HSE predicts that AlCrS₃ in Cmc2₁ has a calculated band gap of 2.11 eV.

r²SCAN predicts that Y₃ScO₆(21-34) in R-3 (remark: on (21−34), next to O and Y) has a r2SCAN H₂(g) dissociative chemisorption barrier of 0.11 eV, an activation barrier E_a for H₂(ads) dissociation calculated with the r2SCAN functional of 0.25 eV, an E_TS(H₂ dissociation, r²SCAN) of 0.11 eV and an adsorption energy ΔE_ads of H₂ dissociated into neighboring fragments, calculated with r2SCAN of -0.51 eV.

r²SCAN predicts that BeSiAs₂ in P-4m2 has a high-frequency dielectric constant ε_∞ (r2SCAN) of 9.82.

r²SCAN predicts that NbNi₆Ga in Pm-3m has a net spin moment of 0.00 μB per atom.

r²SCAN predicts that the (001) surface of Hf7RuO16 in P1 (remark: may be polar) has an E_surf of 1.60 J/m2.

r²SCAN gives GeSi₂ in P-6m2 a volume per atom of 21.0 Å^3/atom.

a Pourbaix diagram (r2SCAN, with tabulated energies of ions and oxides) predicts that WCoB in Pnma (pH: 0) has a thermodynamic driving force for aqueous decomposition at pH 0 and a potential of 0.34 V of 2.37 eV per atom, an atomic fraction lost to dissolution or gas evolution at pH 0 and 0.34 V (excluding O and H) of 67 % and a volume of O-bearing solid corrosion products normalized to the volume of material consumed (pH 0, 0.34 V) of 1.8.

r²SCAN gives Zn₃CoSe₄ in Pmc2₁ a volume per atom of 22.4 Å^3/atom.

r²SCAN predicts that Zr₂ReAl₃ in P6₃/mmc has an enthalpy of formation of -0.57 eV per atom.

r2SCAN+D4 gives SbS₂ in C2/m a B_0 of 30 GPa.

a learned potential, on a structure that the potential relaxed and DFT didn't gives BaLaSc₄Au₆Ge₆ in P3 a MLIP-relaxed volume (no DFT relaxation) of 20.33 Å^3/atom, a MLFF formation energy E_form of the MLFF-optimised structure without DFT re-optimisation of -0.708 eV per atom and a MLP-predicted formation energy with respect to competing phases for a structure relaxed by the MLP only, without DFT of 66 meV atom⁻¹.

r2SCAN+U+rVV10 predicts that CaMg7Ni2O10 in C2/m has a B_0 of 169 GPa.